At the DFT-r2SCAN level, Nb2V5BeSiB4 [P4/mcc] shows a bulk modulus B of 235 GPa.

According to DFT-r2SCAN, cubic K3AlF6 has a bulk modulus B of 46 GPa.

According to DFT-PBEsol, cubic Ti3Fe4Ge (titanium iron germanide) [Im-3m] has a bulk modulus B of 220 GPa.

According to r2SCAN+rVV10, pre-perovskite PbTiO3 [I4/m] has a bulk modulus B of 73 GPa. Experimentally, PbTiO3 (tetragonal perovskite, P4mm) has a bulk modulus of 88 GPa (single crystal, Brillouin light scattering).

At the DFT-r2SCAN level, tetragonal BaCN2 shows a bulk modulus B of 63 GPa. When it is measured, the bulk modulus is 69 GPa (tetragonal, powder, 300 K, high-pressure synchrotron X-ray diffraction in diamond anvil cell).

At the DFT-r2SCAN level, rhombohedral Ni5H4 (nickel hydride) [R-3m] shows a bulk modulus B of 219 GPa.

According to r2SCAN+rVV10, Fr2Te [Pnma] has a bulk modulus B of 8 GPa.

At the r2SCAN+U level, rhombohedral ZnNi3FeRuO8 [R3m] shows a bulk modulus B of 178 GPa.

At the r2SCAN+U level, GaV2O4 [I41md] shows a bulk modulus B of 207 GPa.

At the DFT-r2SCAN level, trigonal La2MnAlSi2 (lanthanum manganese aluminum silicide) [P-3m1] shows a bulk modulus B of 74 GPa.

According to DFT-r2SCAN, Ba3SiSe5 [P63mc] has a bulk modulus B of 31 GPa.

At the DFT-r2SCAN level, trigonal V7CrGa4N4 (vanadium chromium gallium nitride) [P-3m1] shows a bulk modulus B of 166 GPa.

At the DFT-r2SCAN level, triclinic Ga2Si2O7 [P-1] shows a bulk modulus B of 137 GPa.

According to DFT-r2SCAN, tetragonal Sc2TiN3 (scandium titanium nitride) [I4/mmm] has a bulk modulus B of 235 GPa.

At the r2SCAN+rVV10 level, orthorhombic VOBr [Pmmn] shows a bulk modulus B of 44 GPa.

At the DFT-r2SCAN level, tetragonal Co-Pd-Zn-Al compound Co2Pd3ZnAl3 [I4mm] shows a bulk modulus B of 163 GPa.

At the r2SCAN+rVV10 level, monoclinic YBe[BO3(OH)](OH) [P2_1] shows a bulk modulus B of 87 GPa.

At the DFT-r2SCAN level, ScBO3 [P21] shows a bulk modulus B of 169 GPa. Measurements on ScBO3 (R-3c) find a bulk modulus of 166 GPa (synchrotron powder XRD in a diamond anvil cell at room temperature).

According to r2SCAN+U, triclinic CrV3O8 (chromium vanadium oxide) [P-1] has a bulk modulus B of 165 GPa.

According to DFT-PBEsol, cubic Fe6Al2C (iron aluminum carbide) [Fm-3m] has a bulk modulus B of 190 GPa.

According to DFT-r2SCAN, tetragonal La-Fe-Al compound LaFe4Al8 [I4/mmm] has a bulk modulus B of 107 GPa.

At the DFT-r2SCAN level, cubic Co3Si (cobalt silicide) [Fm-3m] shows a bulk modulus B of 226 GPa.

At the r2SCAN+U level, orthorhombic Fe3GaO6 (iron gallium oxide) [Ima2] shows a bulk modulus B of 175 GPa.

According to r2SCAN+rVV10, Rb2CrSe2 [Immm] has a bulk modulus B of 29 GPa.